DFT results

Within r²SCAN, GaCu3S4 (space group I-42m) is found to have a volume of 18.0 Å³ per atom.
LiTiO4B (space group Pnma) was studied in r²SCAN, where its volume equals 9.5 Å³ per atom.
Within HSE, TlSbS2 (space group P4_122) is found to have a volume of 30.9 Å³ per atom. In experiments on TlSbS2 (P-1), the volume is 26.66 Å³/atom (diffraction).
HfC2N4 (space group Pnnm) was studied in r2SCAN+rVV10, where its volume equals 14.7 Å³ per atom.
Within GGA-PBE, Li3Ga (space group Pm-3m) is found to have a volume of 16.6 Å³ per atom.
rhombohedral CuI (space group R-3m) was studied in r2SCAN+D4, where its volume equals 26.5 Å³ per atom. When CuI (F-43m) is measured, the volume is 29.08 Å³/atom (diffraction).
Within r²SCAN, Y3InO (space group Pm-3m) is found to have a volume of 21.7 Å³ per atom.
Within r2SCAN+rVV10, TiSe2O6 (space group P-3) is found to have a volume of 13.9 Å³ per atom. Experiment gives TiSe2O6 (P21/c) a volume of 13.75 Å³/atom (diffraction).